Simulation summary

rhombohedral GdZnAsO [R-3m] by SevenNet-0 (machine-learned potential) => lowest optical phonon at the zone centre (negative if imaginary) 54.74 cm⁻¹
hexagonal PtAg5 [P-6m2] by DFT (r2SCAN) => density of states within about 0.2 eV of the Fermi level 0.314 states/eV per atom, Drude plasma energy (mean over directions) 7.739 eV, Drude plasma energy (in the basal plane) 8.503 eV, Drude plasma energy (along c) 5.920 eV, resistivity times mean free path, ρλ (mean over directions) 9.351 10⁻¹⁶ Ω m², resistivity times mean free path, ρλ (in the basal plane) 7.674 10⁻¹⁶ Ω m²
rhombohedral Hg3ZnSTe3 [R3m] by DFT (PBEsol) => volume 30.3 Å³ per atom
monoclinic Ca4PBiBr2 [P2/m] by hybrid DFT (HSE06) => calculated band gap 1.33 eV
tetragonal MgSc2Sn [P4/mmm] by DFT (PBEsol) => energy of formation -0.47 eV per atom
trigonal Cd2Mg2SSe3 [P3m1] by DFT (LDA) => volume 25.3 Å³ per atom
tetragonal Bi2O2Se [I4/mmm] by DFT (PBEsol) => lattice constant a 3.874 Å, lattice constant c 12.15 Å, density 9.629 g/cm³, mean distance to the nearest neighbour 2.504 Å, mean distance from Se to its 20 nearest neighbours 3.521 Å [lab value: a = 3.891, c = 12.21 Å (quoted from Boller 1973)]
CoGa2 [P4/mmm], +1% biaxial strain in the (110) plane by DFT (r2SCAN) => lattice constant a 4.087 Å, lattice constant c 2.651 Å, density 7.442 g/cm³, mean distance to the nearest neighbour 2.436 Å, shortest distance from Co to its first shell of neighbours 2.436 Å, longest distance from Co to its first shell of neighbours 2.651 Å
chalcopyrite CdSiAs2, -1% biaxial strain in the (100) plane by DFT (PBEsol) (remark: without LO-TO splitting) => top optical phonon 386 cm⁻¹
cubic Ca4Pd [Pm-3m] by hybrid DFT (HSE06) => energy of formation -0.32 eV per atom
monoclinic La6Sb2AsTe3 [C2/m] by N12 => volume 32.2 Å³ per atom
rhombohedral MgCdS2 [R3m], +1% uniaxial strain along [0001] by B1WC => calculated smallest direct gap 2.820 eV
cubic Sc4Rh4Te3S [P-43m] by DFT (PBEsol) => volume 19.3 Å³ per atom
VPt5 [P4/mmm] by DFT (PBEsol) (remark: without LO-TO splitting) => top optical phonon 293 cm⁻¹
orthorhombic TiTe [Pnma] by DFT (LDA) => density of states within about 0.4 eV of the Fermi level 0.750 states/eV per atom
rhombohedral CoCr2SnO6 [R3] by MACE-MPA-0 (machine-learned potential) (remark: without LO-TO splitting) => top optical phonon 645 cm⁻¹